Calculated properties

[DFT (PBE)] ordered Hf0.2Zr0.8N [R-3m, No. 166]: mean atomic volume = 12.0 Å3/atom
[DFT (PBE)] ZrNbCN [P4mm, No. 99], [001] axis strained uniaxially by +3%: mean atomic volume = 12.0 Å3/atom
[optB88-vdW] SbO2 [Fm-3m, No. 225], at a pressure of 16 GPa: mean atomic volume = 11.4 Å3/atom; vs observed: SbO2 (Pna21) at ambient pressure: volume = 12.83 Å³/atom (diffraction)
[SevenNet-l3i5 (machine-learned potential)] ordered In0.5Al0.5 [R-3m, No. 166], at a pressure of 2 GPa: mean atomic volume = 21.1 Å3/atom
[CHGNet 0.3.0 (machine-learned potential)] In6WO12 [R-3, No. 148], [11-20] axis strained uniaxially by +1%: mean atomic volume = 12.8 Å3/atom; vs observed: unstrained In6WO12 (R-3): volume = 12.19 Å³/atom (diffraction)
[r2SCAN+D3(BJ)] HfZr2S3Se3 [P3m1, No. 156], [11-20] axis strained uniaxially by -1.5%: mean atomic volume = 23.7 Å3/atom
[PET-OMat-S (machine-learned potential)] ZnGeSi2N4 [I-4, No. 82]: mean atomic volume = 11.5 Å3/atom
[DFT (PBEsol)] TiSi2C3 [Cmc2_1, No. 36]: mean atomic volume = 11.1 Å3/atom
[MACE-MPA-0 (machine-learned potential)] GaAlO3 [R32], R32 order with 88% unlike pairs: mean atomic volume = 9.3 Å3/atom
[r2SCAN meta-GGA] Ti8Mo4CN3 [P-3m1], at 4 GPa: mean atomic volume = 12.9 Å3/atom
[rigid-ion Morse (force field)] MnO [R-3m, No. 166], [11-20] axis strained uniaxially by -1%: mean atomic volume = 10.9 Å3/atom; vs observed: unstrained MnO (Fm-3m): volume = 11.02 Å³/atom (diffraction)
[r2SCAN meta-GGA] α-Zr [P6_3/mmc, No. 194]: mean atomic volume = 23.5 Å3/atom; vs observed: volume = 23.28 Å³/atom (diffraction)